Computed values

A Se<sub>Ge</sub> center in ilmenite-type MgGeO<sub>3</sub> in R-3 (1 out of 8) was studied in HSE06, where its length of lattice vector a equals 4.979 Å, its c equals 13.76 Å, its mean distance between the dopant and its 6 nearest neighbours equals 2.013 Å and its relative change in mean atomic volume equals 1.910 %.

Within r2SCAN, a Pb<sub>Sc</sub> center (site 3 of 4) in scandium gallium aluminum nitride Sc<sub>4</sub>GaAl<sub>2</sub>N<sub>7</sub> in Cm (1 out of 12) is found to have a length of lattice vector a of 13.48 Å, a unit-cell parameter b of 3.079 Å, a c of 7.597 Å, a mean distance between the dopant and its 6 nearest neighbours of 2.262 Å and a relative change in mean atomic volume of 1.239 %.

Y6RhTe2 in P31m was studied in r2SCAN, where its length of lattice vector a equals 8.369 Å and its c equals 4.011 Å.

intermetallic FePtNi in C2 was studied in r2SCAN, where its length of lattice vector a equals 4.554 Å, its unit-cell parameter b equals 7.845 Å, its c equals 4.603 Å, its ρ equals 13.38 g/cm3, its average nearest-neighbor distance equals 2.561 Å and its conventional unit cell angle β equals 110.8 °.

Pb<sub>6</sub>SSe<sub>3</sub>Te<sub>2</sub> in C2/m was studied in r2SCAN, where its length of lattice vector a equals 7.674 Å, its unit-cell parameter b equals 13.32 Å, its c equals 7.675 Å and its conventional unit cell angle β equals 109.6 °.

Within r2SCAN, the palladium telluride Pd<sub>7</sub>Te in Fm-3m is found to have a length of lattice vector a of 7.947 Å.

the potassium palladium selenide K<sub>2</sub>Pd<sub>3</sub>Se<sub>4</sub> in Fddd was studied in r2SCAN, where its length of lattice vector a equals 6.354 Å, its unit-cell parameter b equals 11.02 Å and its c equals 26.57 Å. In experiments on it, a = 10.954 Å (Guinier X-ray powder diffraction, on the paper's own axes).

An Ir<sub>Pt</sub> center in intermetallic Pt<sub>2</sub>CuAl<sub>2</sub> in P4/mbm (1 out of 12) was studied in r2SCAN, where its length of lattice vector a equals 7.241 Å, its c equals 2.811 Å, its mean distance between the dopant and its 11 nearest neighbours equals 2.657 Å and its relative change in mean atomic volume equals -0.224 %.

A Si<sub>B</sub> center (site 5 of 7) in B<sub>7</sub>N<sub>5</sub>P<sub>2</sub> in R3m (14.3% Si doping) was studied in PBEsol, where its length of lattice vector a equals 2.625 Å, its c equals 55.01 Å, its mean dopant–nearest-neighbour distance equals 2.105 Å and its relative change in mean atomic volume equals 6.665 %.

Within r2SCAN, a Te<sub>I</sub> center in cesium magnesium iodide CsMgI<sub>3</sub> in P6<sub>3</sub>/mmc (1 out of 18) is found to have a length of lattice vector a of 8.318 Å, a c of 7.035 Å, a mean distance between the dopant and its 2 nearest neighbours of 2.867 Å and a relative change in mean atomic volume of 0.075 %.

An Ag<sub>Au</sub> center in lithium gold carbide LiAuC<sub>2</sub> in P-6m2 (1 out of 12) was studied in r2SCAN, where its length of lattice vector a equals 3.782 Å, its c equals 5.210 Å, its mean distance between the dopant and its 2 nearest neighbours equals 2.022 Å and its relative change in mean atomic volume equals 0.072 %.

A Ti<sub>Hf</sub> center in intermetallic Hf<sub>2</sub>CoNi in P4/mmm (1 out of 16) was studied in r2SCAN, where its length of lattice vector a equals 4.443 Å, its c equals 3.120 Å, its mean distance between the dopant and its 8 nearest neighbours equals 2.598 Å and its relative change in mean atomic volume equals -0.931 %.

Within r2SCAN, the beryllium cadmium mercury telluride BeCdHgTe<sub>3</sub> in Cm is found to have a length of lattice vector a of 14.63 Å, a unit-cell parameter b of 4.383 Å and a c of 6.334 Å.

Within r2SCAN, intermetallic Mg<sub>3</sub>Ru in I4/mmm is found to have a length of lattice vector a of 4.108 Å and a c of 16.30 Å.

Within r2SCAN, a Ga<sub>Mg</sub> center in cubic MgO<sub>2</sub> (1 out of 16) is found to have a length of lattice vector a of 4.837 Å, a mean distance between the dopant and its 6 nearest neighbours of 2.005 Å and a relative change in mean atomic volume of 0.183 %.

A S<sub>O</sub> center (next to 2 Zr) in pyrochlore Gd<sub>2</sub>Zr<sub>2</sub>O<sub>7</sub> (1 out of 28) was studied in PBEsol, where its length of lattice vector a equals 10.65 Å, its mean distance between the dopant and its 2 nearest neighbours equals 2.478 Å and its relative change in mean atomic volume equals 4.127 %.

Within r2SCAN, the niobium cobalt silicide NbCoSi in F-43m is found to have a length of lattice vector a of 5.599 Å.

Within r2SCAN, a S<sub>As</sub> center (site 2 of 5) in Ga<sub>2</sub>Al<sub>4</sub>As<sub>5</sub>Sb in Cm (1 out of 15) is found to have a length of lattice vector a of 13.46 Å, a unit-cell parameter b of 4.089 Å, a c of 11.47 Å, a mean distance between the dopant and its 4 nearest neighbours of 2.472 Å and a relative change in mean atomic volume of -0.151 %.

Within r²SCAN+rVV10, an As<sub>Te</sub> center (site 2 of 2) in WMo<sub>2</sub>Se<sub>2</sub>Te<sub>4</sub> in P-6m2 (1 out of 16) is found to have a length of lattice vector a of 3.439 Å, a c of 21.51 Å, a mean distance between the dopant and its 3 nearest neighbours of 2.536 Å and a relative change in mean atomic volume of -0.829 %.

intermetallic SrPtSn<sub>3</sub> in Fmm2 was studied in PBEsol, where its length of lattice vector a equals 6.846 Å, its unit-cell parameter b equals 6.815 Å, its c equals 11.05 Å, its ρ equals 8.227 g/cm3, its average nearest-neighbor distance equals 2.806 Å and its average nearest-neighbor distance around Pt (CN = 5) equals 2.648 Å.

Mg<sub>2</sub>InPN<sub>4</sub> in Pmn2<sub>1</sub> was studied in r2SCAN, where its length of lattice vector a equals 6.429 Å, its unit-cell parameter b equals 5.653 Å, its c equals 5.227 Å, its ρ equals 4.378 g/cm3, its average nearest-neighbor distance equals 1.810 Å and its average nearest-neighbor distance around P (CN = 4) equals 1.659 Å.

natisite-type Na<sub>2</sub>TiGeO<sub>5</sub> was studied in r2SCAN, where its length of lattice vector a equals 6.643 Å and its c equals 5.139 Å. Experimentally, Na2TiGeO5 (P4/nmm) has a = 6.658, c = 5.161 Å (diffraction).

Within r2SCAN, the copper zirconium telluride Cu<sub>2</sub>ZrTe<sub>3</sub> in C2/m is found to have a length of lattice vector a of 20.55 Å, a unit-cell parameter b of 4.092 Å, a c of 7.358 Å, a ρ of 6.535 g/cm3, an average nearest-neighbor distance of 2.621 Å and a conventional unit cell angle β of 99.09 °.

Within r2SCAN, a N<sub>C</sub> center (site 1 of 3) in zirconium niobium carbide Zr<sub>4</sub>NbC<sub>5</sub> in R-3m (2.86% N doping) is found to have a length of lattice vector a of 3.293 Å, a c of 40.37 Å, a mean distance between the dopant and its 6 nearest neighbours of 2.344 Å and a relative change in mean atomic volume of -0.215 %.

Within r2SCAN, the niobium vanadium copper germanide NbVCu<sub>2</sub>Ge<sub>4</sub> in P4mm is found to have a length of lattice vector a of 3.638 Å and a c of 8.790 Å.

A Rh<sub>Nb</sub> center in cubic perovskite BaNbO<sub>3</sub> (1 out of 7) was studied in PBEsol, where its length of lattice vector a equals 4.059 Å, its mean distance between the dopant and its 6 nearest neighbours equals 2.041 Å and its relative change in mean atomic volume equals -0.987 %.

the calcium zinc germanide CaZnGe in P-6m2 was studied in PBEsol, where its length of lattice vector a equals 4.214 Å, its c equals 12.46 Å, its ρ equals 4.631 g/cm3, its average nearest-neighbor distance equals 2.680 Å and its shortest nearest-neighbor distance equals 2.433 Å.

Within r2SCAN, Ba substituting for K (6-fold site) in K2NaBP2 in C2/m (1 in 12) is found to have a length of lattice vector a of 12.49 Å, a unit-cell parameter b of 4.966 Å, a c of 12.13 Å, a mean distance between the dopant and its 6 nearest neighbours of 3.287 Å and a relative change in mean atomic volume of -0.017 %.

Within r2SCAN, intermetallic TiNbAl<sub>2</sub> in P4/mmm is found to have a length of lattice vector a of 2.821 Å, a c of 24.74 Å, a ρ of 4.929 g/cm3, an average nearest-neighbor distance of 2.821 Å and an average nearest-neighbor distance around Nb (CN = 12) of 2.869 Å.

intermetallic Ti<sub>2</sub>CrCo in P4/mmm was studied in r2SCAN, where its length of lattice vector a equals 2.970 Å and its c equals 6.005 Å.

A Re atom occupying a Ni lattice site (Re_Ni) in NiBaO3 in No. 186 (1 of 6 replaced) was studied in PBEsol, where its length of lattice vector a equals 5.625 Å, its c equals 4.834 Å, its mean distance between the dopant and its 6 nearest neighbours equals 1.906 Å and its relative change in mean atomic volume equals 2.266 %.

S substituting for As (site 6 of 6) in GaAlBAs3 in Pm (1 in 24) was studied in PBEsol, where its length of lattice vector a equals 6.670 Å, its unit-cell parameter b equals 3.764 Å, its c equals 9.243 Å and its relative change in mean atomic volume equals -0.383 %.